Simulation summary

| Crystal | Space group | System | Theory | Remark | Result | observed |
|---|---|---|---|---|---|---|
| PbSnBr6 | R3 | 2D slab, 1-layer | r2SCAN | - | calculated lowest direct band-gap energy E_dir 2.152 eV | - |
| CoAgAl2 | P4/mmm | - | PBEsol | - | density of electronic states g(E) within roughly 0.4 eV on either side of the Fermi level 0.372 states/eV per atom; spin polarization ratio near the Fermi energy 2.51 %; largest single-site spin moment (m_max) 0.543 Bohr magnetons | - |
| Cu2SnS3 | Cc | - | PBEsol | - | min. internuclear distance 2.271 Å | - |
| MgZnO2(11-20) slab | P3m1 | 4.9 Å thick film | PBEsol | - | calculated electronic band gap 2.3 eV | MgZnO2 (alloy, P63mc): band gap 4.5 eV (film) |
| BC2N | P2221 | S_N, 12.5% S-doped | PBE | - | lattice parameter along the a axis 3.677 Å; b-axis length 3.699 Å; lattice parameter c 3.666 Å; average of the 4 shortest interatomic distances from the doping site 1.800 Å; volume change per atom 5.243 % | - |
| AuGe2(311) slab | Fm-3m | 9.3 Å thick film | PBE | doubtful: it includes the strain energy of another functional's geometry | specific surface energy 0.5 J/m² | - |
| BaSrRu2O6 | Amm2 | O_i×, 30-atom cell, chemical potentials of the pure elements | r2SCAN | - | formation energy E_f 1.3 eV | - |
| Cu5Zn2(001) slab | C2/m | 11.6 Å thick film | PBEsol | - | workfunction 4.6 eV | - |
| Ca2Mg3Si | R-3m | Sb_Si, sublattice concentration 1/4 | revPBE | doubtful: it includes the strain energy of another functional's geometry | substitutional energy -1.1 eV | - |
| BaCa2S3 | P-3m1 | - | HSE06@PBE | - | calculated electronic band gap 3.0 eV | - |
| Zr2SSe2Te | P3m1 | P_Se (site 4 of 4), sublattice concentration 1/12 | r2SCAN+D3(BJ) | doubtful | density of electronic states g(E) within roughly 0.4 eV on either side of the Fermi level 0.324 states/eV per atom | - |
| EuB6(110) slab | Pm-3m | 14.6 Å thick film | PET-OMat-S (machine-learned potential) | - | specific surface energy 2.6 J/m² | - |
| TiNbCu2(110) slab | P4mm | 8.8 Å thick film | PBEsol | - | density of electronic states g(E) within roughly 0.2 eV on either side of the Fermi level 0.940 states/eV per atom | - |
| InTe | P63/mmc | 2D slab, 1-layer | HSE06@PBE | - | calculated lowest direct band-gap energy E_dir 2.266 eV | InTe (P63/mmc): band gap 2.1 eV (film, 1 layer, scanning tunnelling spectroscopy) |
| Al3Sn(100) slab | I4/mmm | 4.3 Å thick film | PBEsol | - | nearest-neighbor distance averaged over all atoms 2.877 Å; geometric slab thickness excluding atomic radii 3.034 Å; min. internuclear distance 2.793 Å | - |
| MgCdSe2 | I-42d | (110) surface, 4.2 Å film | PBEsol | - | ionization energy 6.1 eV | - |